## monoclinic In2V2O7 (C2/m), gap: HSE06, wavelength: 589, thickness: 500
r²SCAN+U with independent particles and HSE06's gap, where absorption reaches 1 per μm results
remark: by direct transitions alone, 0.18 eV above the indirect gap
E(α = 1 μm⁻¹): 2.48 eV

## Nb3SiC (Cmcm)
r²SCAN+rVV10 results
bulk elastic modulus: 235 GPa

## hexagonal Ti2Co12P7 (P-6)
r²SCAN results
formation energy from the elements: -0.65 eV/atom

## Sr4Nb3O10 (I4/mmm)
r²SCAN, intrinsic part, bands filled at 300 K results
r²SCAN intrinsic SHC for a spin current polarized along its flow direction: 9 ħ/e S/cm
r2SCAN SHC: 38 ħ/e S/cm

## wurtzite CdS (P63mc), temperature: 600, bands: hse06, carriers: electrons, doping: 19
phonons at Γ and the response to a field (r²SCAN+rVV10) results
static permittivity entered in the AMSET transport calculation: 8.7
effective polar optical phonon energy: 37 meV

## orthorhombic Y4ZnGa3 (Imm2)
r²SCAN results
largest atom-resolved magnetic moment: 0.12 Bohr magnetons
magnetic polarization J: 0.06 T
absolute value of the spin polarization at E_F: 34 %
energy advantage of parallel spin alignment over the best alternative arrangement: 14 meV per magnetic atom

## monoclinic CaCu6Ge2 (C2/m)
r²SCAN results
magnetic moment: 0.00 Bohr magnetons per atom

## Ba3ZnO4 (Pnma)
HSE results
remark: without LO-TO splitting
highest-frequency Γ mode without LO–TO splitting: 531 cm-1

## monoclinic ScGa3N4 (Cm)
an optimally tuned hybrid (PBE-based, with a spin-orbit correction) results
calculated energy difference ΔE_g between the smallest direct and fundamental band gaps using the optimally tuned (OT) hybrid: 0.05 eV

## (001) tetragonal SrZrN2 surface (P4/nmm)
r²SCAN+rVV10 results
ionization potential (IP): 2.75 eV

## fluorite-type UN2
r²SCAN results
bulk elastic modulus: 270 GPa

## triclinic LaNiO2(O2) (P-1)
r²SCAN+U results
remark: without scattering by spins
BTE-calculated LTC along the a axis at 300 K using r2SCAN+U: 7.47 W m⁻¹ K⁻¹
lattice contribution to the thermal conductivity along b at 300 K (Peierls–Boltzmann equation, r2SCAN with a Hubbard U correction): 6.99 W m⁻¹ K⁻¹
κ_ph ∥ c (300 K, BTE, r2SCAN with Hubbard U): 5.48 W m⁻¹ K⁻¹
largest eigenvalue of κ_lat (r2SCAN+U, phonon BTE, T = 300 K): 10.17 W m⁻¹ K⁻¹
average lattice thermal conductivity of the isotopically pure crystal at 300 K (BTE, r2SCAN+U): 7.20 W m⁻¹ K⁻¹

## triclinic Rb4TiO4 (P-1)
TASK results
calculated electronic band gap: 5.76 eV

## cubic La3In2Ga3O12 (Ia-3d)
r²SCAN results
magnetic moment: 0.00 Bohr magnetons per atom

## hexagonal Zr6MnBi2 (P-62m)
r²SCAN+rVV10 results
largest atom-resolved magnetic moment: 2.97 Bohr magnetons
magnetic polarization J: 0.00 T
absolute value of the spin polarization at E_F: 0.00 %
energy advantage of parallel spin alignment over the best alternative arrangement: -19 meV per magnetic atom

## trigonal Sb3Te2 (P-3m1)
r²SCAN results
transport spin polarisation P_t (negative for minority spin): 0.00 %
minimum plasma frequency over all directions: 0.40 eV
plasma frequency maximized over polarization directions: 0.66 eV
resistivity–MFP product: 606.2 10⁻¹⁶ Ω m²
minimum ρλ over the transport axes: 483.2 10⁻¹⁶ Ω m²
rms electron velocity at the Fermi level: 3.72 10⁵ m/s

## hexagonal La10Si8O3 (P6/mmm)
r²SCAN+rVV10 results
atomic volume: 23.0 Å3/atom
experimental value: volume = 23.25 Å³/atom (298 K, diffraction)

## orthorhombic Mg2ZnSeS2 (Cmc21)
HSE results
calculated lowest direct bandgap: 3.81 eV

## triclinic KCdGeAs2 (P-1)
r²SCAN+rVV10 results
G: 18 GPa
elastic modulus: 46 GPa

## orthorhombic TiNbB (Cmcm)
r²SCAN results
formation energy from the elements: -0.53 eV/atom

## tetragonal OsAl3 (P42/mnm)
r²SCAN results
atomic volume: 17.6 Å3/atom

## cubic BaVO3 (Pm-3m)
r²SCAN results
width of the transparency window above the lowest plasmon: 1.11 eV
hyperbolic bandwidth: 0.00 eV
chroma C*: 13
lightness index L*: 52
redness (a*): -4
color coordinate b*: -12

## (101) tetragonal Ti4VGe3 surface (I4/mcm)
r²SCAN results
γ_surf: 1.88 J/m2

## hexagonal ZrMn2 (P63/mmc)
r²SCAN results
magnetic moment: 0.00 Bohr magnetons per atom